{"formula": "rhombohedral Na3Sn2ClF6", "sg": "R-3c, #167", "xc": "GGA-PBE", "atomic volume [Å^3/atom]": 18}
{"formula": "fcc iridium", "sg": "Fm-3m, #225", "xc": "vdW-DF-cx", "atomic volume [Å^3/atom]": 14, "lab value": "volume = 14.15 Å³/atom (diffraction)"}
{"formula": "orthorhombic YCu2", "sg": "Imma, #74", "xc": "RPBE", "atomic volume [Å^3/atom]": 19, "lab value": "volume = 18.07 Å³/atom (diffraction)"}
{"formula": "hexagonal PtPb", "sg": "P63/mmc, #194", "xc": "HSE", "atomic volume [Å^3/atom]": 22, "lab value": "volume = 21.49 Å³/atom (diffraction)"}